- ferroelectric NaNO2, uniaxial strain ε = -1% along [010]: PET-OMAD-S (machine-learned potential) volume 13.4 Å³/atom; vs measured: unstrained NaNO2 (Imm2): volume = 13.83 Å³/atom (diffraction)
- CdO, 2D sheet, biaxially strained in plane by -2.4%: DFT (PBE) highest zone-centre vibration of the computed cell 499.7 cm⁻¹, energy relative to the unstrained cell 13.06 meV/atom, mean in-plane stress, positive in tension -1.726 N/m
- Pb2ZnTe3 [I-4m2, no. 119]: DFT (PBEsol) energy of formation -0.15 eV/atom
- rutile-type FeF2, uniaxial strain ε = -0.5% along [001]: DFT (PBE) net moment 0.00 μB/atom; vs measured: FeF2 (amorphous): saturation moment per atom = 1.3 μB (film, approximate; saturated at high field, below 21 K, magnetization)
- α-HgS: BLYP computed smallest direct gap 0.917 eV; vs measured: band gap = 2.03 eV (α, direct)
- Y2Al3N5 [Immm, no. 71]: DFT (PBE) (remark: doubtful: it includes the strain energy of another functional's geometry) energy of formation -1.07 eV/atom
- NbWSe2Te2 [P3m1], -3% biaxial strain in the (0001) plane: rSCAN computed band gap 0.00 eV
- Cr2HfZrN4 [P2/m, no. 10]: DFT (PBE) volume 10.3 Å³/atom
- Ge7Si5 [P3m1, no. 156], (10-10) biaxial strain, ε = -1.5%: DFT (PBE) volume 21.8 Å³/atom
- InBNSb [Cm, no. 8], 0.5 GPa: PBE+D3(BJ) density of states within about 0.2 eV of the Fermi level 0.334 states/eV per atom, mean Fermi velocity 6.722 10⁵ m/s
- HfTiO4 [C2/m], +1% biaxial strain in the (010) plane: DFT (PBE) longest distance from O to its first shell of neighbours 2.150 Å, strain normal to the (010) plane -0.815 %
- Mo3WS8 [Pmm2, no. 25], (010) biaxial strain, ε = +0.8%: GFN1-xTB (tight binding) (remark: doubtful: it relaxed to a cell whose proportions differ from the given one's by over 8%) hole mass (harmonic mean over directions) 0.908 m_e, energy relative to the unstrained cell 1.389 meV/atom, mean in-plane stress, positive in tension 1.562 GPa
- YCd4SbO4 [P4/mmm, no. 123]: r2SCAN meta-GGA bulk modulus 88 GPa
- ZrTiGe2S8 [Immm]: LDA+SOC density of states within about 0.4 eV of the Fermi level 0.239 states/eV per atom
- PbSiO3 [Pm-3m]: DFT (PBEsol) (remark: without LO-TO splitting) top optical phonon 557 cm-1
- InGa3Se3S [P3m1], +1.5% uniaxial strain along [0001]: r²SCAN+rVV10 hole mass (harmonic mean over directions) 0.365 m_e